Computed values

compound, symmetry, measured, method, result
tetragonal CsAuBr3 perovskite, I4/mmm, "a = 7.759, c = 11.308 Å (tetragonal distorted perovskite, powder X-ray diffraction)", B3LYP, a-axis lattice constant 8.191 angstrom; c lattice constant 12.106 angstrom
MgS, F-43m, a = 5.62 Å (zincblende), PBE, a-axis lattice constant 5.697 angstrom
Ba2BiFeS5, "Pnma, orthorhombic", "a = 12.096, b = 8.893, c = 8.824 Å (orthorhombic Pnma, powder, 300 K, synchrotron XRPD Rietveld, on the paper's own axes)", AM05, a-axis lattice constant 12.029 angstrom; b-axis length 8.815 angstrom; c lattice constant 8.776 angstrom
AlB2-type LuB2, "P6/mmm, hexagonal", "a = 3.246, c = 3.704 Å (hexagonal)", HSE06, a-axis lattice constant 3.237 angstrom; c lattice constant 3.706 angstrom
cementite (Fe3C), -, "a = 5.084, b = 6.759, c = 4.518 Å (340 K, diffraction, on the paper's own axes)", r2SCANh, a-axis lattice constant 5.240 angstrom; b-axis length 6.456 angstrom; c lattice constant 4.729 angstrom
cubic KTaO3, -, a = 3.989 Å (perovskite), r2SCAN+rVV10, a-axis lattice constant 3.981 angstrom
KF, "Fm-3m, cubic", "a = 5.36 Å (rock salt, X-ray diffraction)", r2SCAN+D4, a-axis lattice constant 5.306 angstrom
Ba2SmInSe5, "Cmc21, orthorhombic", "a = 4.287, b = 18.805, c = 13.25 Å (153 K, diffraction, on the paper's own axes)", AM05, a-axis lattice constant 4.284 angstrom; b-axis length 18.955 angstrom; c lattice constant 13.256 angstrom
CsTbCdSe3, "Cmcm, orthorhombic", "a = 4.261, b = 15.832, c = 11.11 Å (153 K, diffraction, on the paper's own axes)", optB88-vdW, a-axis lattice constant 4.281 angstrom; b-axis length 15.877 angstrom; c lattice constant 11.147 angstrom
Ag5IO6, R-3c, "a = 5.937, c = 32.147 Å (diffraction)", rVV10, a-axis lattice constant 5.992 angstrom; c lattice constant 33.007 angstrom
YAu3, "Pmmn, orthorhombic", -, r2SCANh, a-axis lattice constant 4.993 angstrom; b-axis length 6.300 angstrom; c lattice constant 5.051 angstrom
BaY2ZnO5, "Pnma, orthorhombic", "a = 7.07, b = 12.337, c = 5.709 Å (orthorhombic green phase (BaY2CuO5 type), (Pbnm setting, x-ray powder Rietveld refinement, on the paper's own axes)", PBE, a-axis lattice constant 12.407 angstrom; b-axis length 5.745 angstrom; c lattice constant 7.139 angstrom
Heusler Pd2HfAl, "Fm-3m, cubic", "a = 6.376 Å (polycrystal, powder XRD)", PBE+D3, a-axis lattice constant 6.361 angstrom
LaCuOSe, "P4/nmm, tetragonal", "a = 4.067, c = 8.797 Å (powder, X-ray diffraction)", PBEsol, a-axis lattice constant 4.017 angstrom
1T-TiTe2, P-3m1, a = 3.763 Å (CdI2 type), r2SCAN, a-axis lattice constant 3.804 angstrom; c lattice constant 6.898 angstrom
Ba2SmInTe5, "Cmc21, orthorhombic", "a = 4.535, b = 20.151, c = 14.086 Å (153 K, diffraction, on the paper's own axes)", HSEsol, a-axis lattice constant 4.533 angstrom; b-axis length 20.141 angstrom; c lattice constant 14.076 angstrom